formula  symmetry  case  theory  remark  result  expt.
Gd7V8MoF48  C2/m  -  r2SCAN+U  -  formation energy per atom -3.64 eV/atom  -
Zr₂TiSnO₈  No. 3  -  HSE06  -  theoretical smallest valence-to-conduction band separation at the same k-point 4.68 eV  -
Sc₂(SeO₃)₃  No. 176  -  r2SCAN+rVV10  -  hole self-trapping energy 0.746 eV; self-trapped hole level depth 1.95 eV  -
Zn2Sn2As3N  C2  -  r2SCAN+rVV10  -  D_calc 5.88 g/cm³; formation energy with respect to competing phases 87 meV atom⁻¹; E_coh per atom 3.17 eV/atom; electronic density of states at the Fermi level N(E_F) 0.00 per eV per atom  -
Ag₂CdSnTe₄  No. 82  -  HSE06  -  theoretical band gap 0.81 eV  -
FePb2  I4/mcm  -  r2SCAN  -  formation energy per atom 0.29 eV/atom  -
c-BP  -  Rh dopant on a B site  r2SCAN, against HSE06's band edges  -  donor transition level below the conduction band minimum 1.19 eV; acceptor level position above E_v 1.92 eV; depth ΔE of the deepest defect level from the closer of E_c and E_v 0.77 eV  -
B1 ScSb  -  -  r2SCAN+rVV10  -  formation energy per atom -1.13 eV/atom  formation enthalpy -224 kJ/mol (298 K, direct synthesis calorimetry)
LaNb₂Ge₂(103)  No. 139  -  r2SCAN  -  molecular N₂ adsorption energy (DFT, r2SCAN) -1.27 eV  -
Li₂Cu₃Zn(0001)  No. 166  -  r2SCAN  -  electron work function 3.44 eV  -
V₃Ru₄Si(101̄1)  No. 166  -  r2SCAN  -  electron work function 4.32 eV  -
Sn₅Te₆(131)  No. 12  -  r2SCAN  -  E_surf 0.18 J m-2  -
cubic BaSnO3  Pm-3m  -  r2SCAN  -  formation energy per atom -2.46 eV/atom  -
Ag₂BeSiSe₄(230)  No. 7  -  r2SCAN  perhaps lowered by a distortion  E_surf 0.24 J m-2  -
chalcopyrite CuAlSe2  I-42d  -  DD-r2SCANH with spin-orbit coupling  -  bandgap difference (lowest direct − fundamental, DD-r2SCANH) 0.00 eV  -
HgZn₃Te₄(100)  No. 31  -  r2SCAN  -  E_surf 0.22 J m-2  -